Calculated properties

We ran GGA-PBEsol on Hg3Zn2S3Se2 (space group Cm) and found that its average volume per atom is 24 Å³/atom. We ran CHGNet 0.3.0 (machine-learned potential) on Hg6Si2O7 (space group C2/m) and found that its average volume per atom is 19 Å³/atom. When it is measured, the volume is 16.74 Å³/atom (diffraction). We ran GGA-PBEsol on WC-type TaC (space group No. 187) and found that its average volume per atom is 11 Å³/atom. In experiments on TaC (Fm-3m), the volume is 11.04 Å³/atom (diffraction). We ran GGA-PBE on trigonal CuVS2 (space group No. 164) (remark: not the ground state) and found that its average volume per atom is 15 Å³/atom. When rhombohedral ordered InP0.2As0.8 (space group No. 160) is calculated with GGA-PBEsol, the average volume per atom is 28 Å³/atom. When HfZrO4 (space group Pc) (at 12 GPa) is calculated with PET-OMAD-S (machine-learned potential), the average volume per atom is 11 Å³/atom. We ran PET-OMAD-S (machine-learned potential) on monoclinic ordered Ga0.5In0.5As0.5Sb0.5 (space group No. 12) (under 6 GPa) and found that its average volume per atom is 21 Å³/atom. When ZrTiC (space group R3m) is calculated with PET-MAD-S 1.6 (machine-learned potential), the average volume per atom is 15 Å³/atom.